crystal of SnO$_{2}$ with gallium doping of 10^15.8 per cm³, thermally annealed at 1000 °C following 1300 °C growth at anion share 0.9 under hydrogen at 10^0 bar; VASP (PBEsol with hybrid band edges) (remark: hydrogen from H2 or its compound with the anion, whichever gives it the lower chemical potential); E$_{F}$(300 K) 1.04 eV; log₁₀ of the solubility C$_{sol}$ in cm⁻³ 19.13; supersaturation expressed as a chemical potential difference -1.23 eV
YAH (YAlO$_{3}$); PET-OMat, on slabs that it relaxed and DFT didn't; mean surface energy γ of the equilibrium morphology, with slab geometries optimised by an ML potential alone 0.93 J m⁻²; Wulff area fraction of the predominant crystal form, from slabs optimized solely with a machine-learned interatomic potential 60 %; Wulff shape flatness (slabs relaxed with an MLIP only) 1; Wulff shape elongation (slabs relaxed with an MLIP only) 2.43; sphericity of the equilibrium crystal shape (MLIP-only slab relaxation) 0.84
NbO$_{2}$F (P4/mmm); r2SCAN+rVV10; calculated energy band gap 1.40 eV [experiment: NbO2F (alloy, Pm-3m): band gap = 3.2 eV]
Gd$_{2}$Co$_{3}$P$_{4}$ (P$\bar{4}$m2); r2SCAN; volume per atom 15.1 Å3/atom
MgRhP (Pnma), face: (1 1 2); PET-OMat, on slabs that it relaxed and DFT didn't; mean surface energy γ of the equilibrium morphology, with slab geometries optimised by an ML potential alone 0.87 J m⁻²; Wulff area fraction of the predominant crystal form, from slabs optimized solely with a machine-learned interatomic potential 41 %; Wulff shape flatness (slabs relaxed with an MLIP only) 1.02; Wulff shape elongation (slabs relaxed with an MLIP only) 1.04; sphericity of the equilibrium crystal shape (MLIP-only slab relaxation) 0.95; relative area of {112} on the equilibrium crystal shape (ECS), from slabs optimised with an ML interatomic potential alone 41 %
As-doped ZnTe (10^18.35 cm⁻³) grown at 950 °C with an anion share of 0.42; VASP (PBEsol); log₁₀(p/cm⁻³) 18.76; base-10 logarithm of the compensating charge per cubic centimeter 13.51; log₁₀ of the solubility C$_{sol}$ in cm⁻³ 20.27; supersaturation expressed as a chemical potential difference -0.835 eV
Be-doped GaN; VASP (PBE+U); common logarithm of the hole capture coefficient C$_{h}$ -4.56 cm³/s; radiative capture coefficient for electrons 0.311 10⁻¹³ cm³/s
CuInP$_{2}$S$_{6}$ (Cc); LDA; volume per atom 19.4 Å3/atom
Si, doped with 10^18.5 cm⁻³ B, grown at 1200 °C; VASP (PBEsol with hybrid band edges); log₁₀(p/cm⁻³) 18.50; acceptor level measured from the valence-band edge 0.0274 eV; supersaturation expressed as a chemical potential difference -0.595 eV
ThSb (Pm-3m); r2SCAN; ΔH$_{f}$ -0.93 eV per atom
pyrochlore-type Pd$_{2}$In$_{2}$O$_{7}$; r2SCAN+rVV10; density ρ 7.56 g/cm³; E$_{hull}$ (compound itself excluded from the hull) -101 meV atom⁻¹; cohesive energy of the solid 4.35 eV per atom
Ca5YPt2 (P-1); r2SCAN; ΔH$_{f}$ -0.65 eV per atom
GeSiO4 (I41md); r2SCAN; ΔH$_{f}$ -2.32 eV per atom
ordered AgI$_{0.5}$Br$_{0.5}$ (I4$_{1}$/amd); r2SCAN+rVV10; calculated energy band gap 1.26 eV
AlN: AlN with 2 C and 1 H added, structure 7afd7b; our DFT code (PBEsol); net change in energy since the start -0.47 eV
Ra3Sc2O6 (Pc); r2SCAN; volume per atom 18.6 Å3/atom
AgGaGeS$_{4}$ (I$\bar{4}$); HSE06; calculated minimum vertical gap between the valence and conduction bands 3.30 eV [experiment: AgGaGeS4 (orthorhombic Fdd2): band gap = 2.84 eV (300 K)]
TlCuAl$_{2}$Te$_{4}$ (I$\bar{4}$m2); HSE06+D3; ΔH$_{f}$ -0.42 eV per atom
Ga-doped GeSi (43% Si, [Ga] = 10^19.62 cm⁻³) grown at 500 °C; HSE (25% exact exchange in Si, 33% in Ge) defect energies with mass action (remark: an upper limit); base-10 logarithm of the compensating charge per cubic centimeter 12
Cu2Sb-type MnAlGe (P4/nmm); r2SCAN; largest site-resolved magnetic moment 2.56 Bohr magnetons; saturation magnetization 0.62 T; abs(P(E$_{F}$)) 45 %; energy advantage of parallel spin alignment over the best alternative arrangement 24 meV per magnetic atom [experiment: ordered moment = 1.4 μB (powder, for Mn, neutron diffraction), saturation magnetisation = 0.36 T]
Cu with 0.15% Nb, 120 nm grains and Σ5(310) boundaries; PBE; Q$_{GB}$ (host metal, covered boundary) 1.41 eV; ΔE$_{seg}$ -1.40 eV
K$_{4}$Na$_{5}$Lu$_{9}$O$_{18}$ (C2/m); PBEsol; net magnetic moment μ 0.00 Bohr magnetons per atom
Rb$_{6}$Ba$_{3}$P$_{4}$S$_{16}$ (I$\bar{4}$c2); r2SCAN+rVV10; volume per atom 28.5 Å3/atom
NaLuO2 (R-3m); r2SCAN; modulus of elasticity in shear 66 GPa; Young's modulus E 162 GPa
(0 0 1) SrHf$_{2}$Pd$_{2}$ surface (I4/mmm); r2SCAN; surface energy per unit area 0.61 J m⁻²
YHgP$_{3}$O$_{9}$ (P$\bar{6}$c2); r2SCAN; ΔH$_{f}$ -2.50 eV per atom
CrTiO$_{5}$ (P$\bar{1}$); HSE06; calculated energy band gap 3.47 eV
BaMg2Sb2 (Pnma); r2SCAN+rVV10; net magnetic moment μ 0.00 Bohr magnetons per atom
(1 1 0) Tl$_{2}$AlF$_{5}$ surface (P4/mmm); r2SCAN+rVV10; surface energy per unit area 0.26 J m⁻²
(1 0 0) half-Heusler YPdBi surface, alternate slab termination; r2SCAN+rVV10; surface energy per unit area 1.27 J m⁻²
NaSbF6 (Fm-3m); r2SCAN; high-frequency dielectric constant ε$_{∞}$ (r2SCAN) 1.70
LaBO$_{3}$ (R$\bar{3}$c); r2SCAN+rVV10; volume per atom 13.9 Å3/atom [experiment: LaBO3 (Pnma): volume = 12.52 Å³/atom (diffraction)]